Compound & Space group & Case & Method & Result & experiment \\
\hline
Cd4 Se1 Te3 & P3m1, no. 156 & -2% biaxial strain in the (0001) plane & PBE & a-axis length 4.514 Å; lattice parameter c 15.30 Å; density 5.603 g/cm^3; ⟨d$_{NN}$⟩ 2.775 Å; shortest Cd–X distance (X in the first shell) 2.683 Å; maximum distance from Cd to its first-shell neighbors 2.866 Å & - \\
MgZnO2 & R3m & at 4 GPa & PBEsol & a-axis length 3.205 Å; lattice parameter c 15.55 Å; density 4.382 g/cm^3; ⟨d$_{NN}$⟩ 1.951 Å; shortest Mg–X distance (X in the first shell) 1.946 Å; maximum distance from Mg to its first-shell neighbors 1.957 Å & - \\
Hf1 Ni1 Ta1 & Amm2, no. 38 & - & PBE & a-axis length 8.490 Å; length of lattice vector b 5.350 Å; lattice parameter c 8.990 Å & - \\
2H-cuprous aluminate & P6$_{3}$/mmc, no. 194 & -2% biaxial strain in the (0001) plane & PBEsol & a-axis length 2.792 Å; lattice parameter c 11.36 Å; density 5.303 g/cm^3; ⟨d$_{NN}$⟩ 1.865 Å; shortest Cu–X distance (X in the first shell) 1.858 Å; maximum distance from Cu to its first-shell neighbors 1.858 Å & unstrained CuAlO2 (P63/mmc): a = 2.863, c = 11.314 Å; unstrained CuAlO2 (rhombohedral, R-3m): density 5.104 g/cm³ (X-ray) \\
Au1 Ge1 Sc1 & P6$_{3}$mc, no. 186 & +2% biaxial strain in the (11-20) plane & r2SCAN & a-axis length 4.371 Å; lattice parameter c 7.054 Å; density 9.126 g/cm^3; ⟨d$_{NN}$⟩ 2.685 Å; shortest Ge–X distance (X in the first shell) 2.605 Å; maximum distance from Ge to its first-shell neighbors 3.368 Å & unstrained Au1 Ge1 Sc1 (P63mc): a = 4.308, c = 6.846 Å (X-ray diffraction) \\
lutetium niobate & P2/c, no. 13 & +1.5% biaxial strain in the (001) plane & r2SCAN & a-axis length 5.135 Å; length of lattice vector b 5.444 Å; lattice parameter c 5.203 Å; density 7.617 g/cm^3; ⟨d$_{NN}$⟩ 1.966 Å; shortest O–X distance (X in the first shell) 1.864 Å & - \\
A15 triniobium tin & Pm$\bar{3}$n, no. 223 & at 6 GPa & PBEsol & a-axis length 5.203 Å; density 9.372 g/cm^3; ⟨d$_{NN}$⟩ 2.678 Å; shortest Sn–X distance (X in the first shell) 2.908 Å; maximum distance from Sn to its first-shell neighbors 2.908 Å; change in cell volume -3.159 % & Nb3Sn (Cr3Si type, Pm-3n) at ambient pressure: density 8.95 g/cm³; Nb3Sn (Pm-3n) at ambient pressure: a = 5.292 Å (powder X-ray diffraction) \\
Au1 Sb1 Te2 & R3m, no. 160 & - & PBE & a-axis length 4.265 Å; lattice parameter c 21.21 Å; density 8.558 g/cm^3; ⟨d$_{NN}$⟩ 2.918 Å; shortest Te–X distance (X in the first shell) 2.831 Å; maximum distance from Te to its first-shell neighbors 3.330 Å & - \\
NbSe2Br2 & C2/m & - & PBE+D3(BJ) & a-axis length 6.603 Å; length of lattice vector b 11.68 Å; lattice parameter c 7.010 Å; density 5.427 g/cm^3; ⟨d$_{NN}$⟩ 2.543 Å; lattice parameter β (conventional cell) 111.6 ° & a = 6.662, b = 11.677, c = 7.083 Å (293 K, X-ray diffraction, on the paper's own axes) \\
Bi2 Fe1 O6 Ru1 & R3, no. 146 & -3.6% biaxial strain in the (0001) plane & PBEsol & a-axis length 5.416 Å; lattice parameter c 14.23 Å; density 9.247 g/cm^3; ⟨d$_{NN}$⟩ 2.046 Å; shortest Bi–X distance (X in the first shell) 2.327 Å; maximum distance from Bi to its first-shell neighbors 2.393 Å & - \\
C2 Ge1 Si1 & P$\bar{6}$m2, no. 187 & +0.5% uniaxial strain along [0001] & PBE+D3(BJ) & a-axis length 3.161 Å; lattice parameter c 6.722 Å; density 3.561 g/cm^3; ⟨d$_{NN}$⟩ 1.825 Å; shortest Si–X distance (X in the first shell) 1.825 Å; maximum distance from Si to its first-shell neighbors 1.825 Å & - \\
S5 Sn2 Te3 W2 & P3m1, no. 156 & -0.5% biaxial strain in the (0001) plane & r2SCAN+D3(BJ) & a-axis length 3.356 Å; lattice parameter c 27.78 Å; density 7.037 g/cm^3; ⟨d$_{NN}$⟩ 2.688 Å; shortest Te–X distance (X in the first shell) 2.709 Å; maximum distance from Te to its first-shell neighbors 3.828 Å & - \\